Simulation summary

Cs2SiB4O9 (#5) by r2SCAN -> εs 6.7
wolframite-type ScTaO4 (#13) by r2SCANh -> εs 21.1
Ca2LaRuO6 (#7) by r2SCAN, with HSE06's ε∞ -> εs 21.2
rock-salt BaO (#225) by r2SCANh -> εs 51.8 [observed: static permittivity 34 (dielectric measurement up to radio frequencies)]